| formula | space group | system | theory | remark | ionization potential (IP) [eV] | observed |
|---|---|---|---|---|---|---|
| SnZnSb2 | - | (110) film, thickness ~9 Å, P replacing the outermost Sb atoms | PBE+D3 | - | 4.87 | - |
| InTe | R3m, no. 160 | sheet, 3 ML | GGA-PBE | doubtful | 4.79 | - |
| chalcopyrite AgGaS2 | I-42d | (110) surface, 4.1 Å film | GGA-PBE | - | 6.33 | - |
| LiAlO2 | P41212 | (001) surface, 7.8 Å film | GGA-PBEsol | - | 6.34 | - |
| Sc3In2N5 | Immm | (010) surface, 4.5 Å film | GGA-PBEsol | - | 4.01 | - |
| ordered In0.5Ga0.5P | Pmn21, no. 31 | (100) facet, film thickness 8.1 Å | GGA-PBE | - | 5.45 | - |
| ordered In0.5Ga0.5Se | R3m, no. 160 | sheet, 1 ML | PBE+D3(BJ) | doubtful | 6.05 | - |
| Sn3ZrSe8 | P-3m1, no. 164 | sheet, 2 ML | revTPSS | - | 6.15 | - |
| wurtzite AlP | P63mc | (10-10) surface, 10.1 Å film | PBE0@PBE | - | 6.53 | - |
| ordered WSe0.5Te1.5 | C2/m, no. 12 | sheet, 2 ML | LDA | - | 5.10 | - |
| WSSe | Cm, no. 8 | sheet, 1 ML | PBE+D3(BJ) | - | 5.31 | - |
| HfZrO4 | Pmmn | (010) surface, 7.2 Å film | HSE06@PBE | - | 7.17 | - |
| YLaO3 | C2/m, no. 12 | (010) facet, film thickness 5.7 Å | HSE06@PBE | - | 4.99 | - |
| alpha-MgH2 | - | (001) facet, film thickness 18.0 Å | GGA-PBEsol | - | 5.35 | - |
| Si3Ge2Sn | Imm2, no. 44 | (010) facet, H-terminated 6.0 Å slab | HSE06@PBE | - | 4.87 | - |
| GeSc2Se2Te2 | Imm2, no. 44 | (100) facet, film thickness 8.5 Å | HSE | - | 4.89 | - |
| CdTe | - | (110) facet, film thickness 18.4 Å | r²SCAN | - | 5.48 | ionisation energy = 5.78 eV ((110) face, photothreshold) |
| α-quartz GeO2 | - | (0001) facet, film thickness 9.4 Å | LDA | - | 8.39 | - |
| GeS | R3m, no. 160 | (11-20) facet, film thickness 3.8 Å | HSE06@PBE | - | 5.36 | GeS (orthorhombic (GeS-type, Pnma)): ionisation energy = 5.7 eV (photoemission) |
| ordered In0.5Ga0.5N | Cm, no. 8 | (010) facet, film thickness 6.7 Å | GGA-PBEsol | - | 5.55 | - |
| stibnite-type Bi2S3 | - | sheet, 1 ML | PBE+D3(BJ) | - | 5.88 | - |
| ordered Ga0.5Al0.5N | Pmn21, no. 31 | (100) facet, film thickness 6.3 Å | GGA-PBE | - | 5.84 | - |
| Ta2O5 | Cmmm, no. 65 | (010) facet, film thickness 13.0 Å | HSE06@PBE | - | 6.83 | - |
| CsCl | Pm-3m | (110) surface, 16.8 Å film | GGA-PBE | - | 5.44 | CsCl (Pm-3m): ionisation energy = 7.71 eV (photoelectric threshold) |